Calculated properties

Crystal  Space group  System  Theory  Result  measured
Ca₃Zn₆Ga₂N₈  P3m1  -  r2SCAN  net magnetization 0.0 μ_B/atom  -
SrCaF₄  R-3m  gap: HSE06, wavelength: 589, thickness: 500  r2SCAN with independent particles and HSE06's gap, at 589 nm  index of refraction at λ = 589 nm (if hν is below the direct bandgap) 1.47; birefringence at 589 nm (if below the direct band gap) 0.002  -
Zr6Fe14Co8Zn  R3m  -  r2SCAN  largest atomic magnetic moment 2.89 μ_B; volume magnetization μ0M 1.30 T; magnitude of the spin polarisation P at the Fermi energy 29 %; energy gain of the FM state over the most stable alternative spin configuration 54 meV per magnetic atom  -
Dy₂RuGa₆  Fm-3m  -  rev-vdW-DF2  formation enthalpy -0.6 eV per atom  -
BC₆  R-3m  -  r2SCAN  formation enthalpy 0.2 eV per atom  -
Cu2MnTe2  F-43m  -  r2SCAN+rVV10  formation enthalpy -0.2 eV per atom  -
Cs₂PbF₆  P6₃mc  -  r2SCAN  formation enthalpy -2.6 eV per atom  -
NaSrRu₄Ge₄  F222  -  r2SCAN  computed bandgap energy 0.0 eV  -
Na₂RuSbO₆  R-3  -  HSE06  atomic volume 13 Å³/atom  -
CmBO₃  R-3c  -  r2SCAN+rVV10  largest atomic magnetic moment 6.43 μ_B; volume magnetization μ0M 0.00 T; energy gain of the FM state over the most stable alternative spin configuration -6 meV per magnetic atom  -
ZrTiN2  R-3m  -  HSE06  computed bandgap energy 0.0 eV  -
ZnMoO4  Fd-3m  -  r2SCAN  atomic volume 13 Å³/atom  ZnMoO4 (P-1): volume = 14.27 Å³/atom (diffraction)
Li₂Y₂MoO₅  C2/c  element: Mo  PBEsol+U+V (U and V by linear response)  largest magnetic moment on any atom calculated with PBEsol+U+V 2.18 μ_B  -
TlSBr₇  R3  -  r2SCAN+rVV10  net magnetization 0.0 μ_B/atom  -
FeSbO₄  P2₁2₁2  -  r2SCAN+U  largest atomic magnetic moment 3.94 μ_B; volume magnetization μ0M 0.00 T; energy gain of the FM state over the most stable alternative spin configuration -120.2 meV per magnetic atom  -
Cu₂InGaSe₄  I-4  -  r2SCAN+rVV10  net magnetization 0.0 μ_B/atom  -
MgSiO₃  Cc  -  r2SCAN  formation enthalpy -2.9 eV per atom  MgSiO3 (orthoenstatite, Pbca): formation enthalpy = -1546 kJ/mol (298 K)
CaHgO₂  R-3m  -  HSE06  computed bandgap energy 3.9 eV  -
Lu₂Mn₆O₉  Cmcm  -  r2SCAN+U  D_calc 6.88 g/cm³  -
Zn₂MnO₄  Imma  -  PBE  B0 154 GPa  -
GdNb3Te6  Cm  -  r2SCAN  D_calc 6.87 g/cm³; decomposition energy (negative if stable) 66 meV atom⁻¹; cohesive energy Ec 4.46 eV per atom  -
Tl3MnBr5  P63/mcm  -  r2SCAN+U+rVV10  computed lowest direct bandgap 2.22 eV  -
BaNiF₄  Cmc2₁  -  r2SCAN+U  D_calc 5.17 g/cm³  -
Li₇Rh  Pmna  compare: mixture  LDA  volume in the local-density approximation 14.72 Å³/atom; formation energy in the local density approximation -0.023 eV per atom  -
Li₁₀Cr₂N₇  R-3  -  r2SCAN  D_calc 2.24 g/cm³; decomposition energy (negative if stable) 136 meV atom⁻¹; cohesive energy Ec 3.62 eV per atom; DOS(EF) 0.22 per eV per atom  -
Sn₂P₂S₆  Cm  -  r2SCAN+rVV10  atomic volume 25 Å³/atom  Sn2P2S6 (P21/c): volume = 22.66 Å³/atom (diffraction)
Rh₃CuGa₂  P-3m1  pair: Cu Ga  PET-MAD, in a cluster expansion on structures that the potential relaxed and DFT didn't  order–disorder Tc (MLIP cluster expansion) 816 K; temperature of complete disorder from a cluster expansion fitted to a machine-learned potential 882 K; antisite fraction at 1000 K from an MLIP-based cluster expansion 66.7 %; ordering energy ΔE_ord (CE trained on ML potential energies) 34 meV atom⁻¹  -
Nb₂VCo  P-6m2  -  r2SCAN  D_calc 8.10 g/cm³; cohesive energy Ec 5.58 eV per atom; DOS(EF) 0.883 per eV per atom  -
Ba₃GeO  Pm-3m  -  r2SCAN+rVV10  atomic volume 31 Å³/atom  -
ilmenite-type LiAsO₃  -  -  r2SCAN  O Bader charge -1.26 e  -
BaAl₄S₇  Fmm2  -  r2SCANh  computed bandgap energy 3.6 eV  -
Ni₁₀H  P4/m  -  r2SCAN  formation enthalpy 0.0 eV per atom  -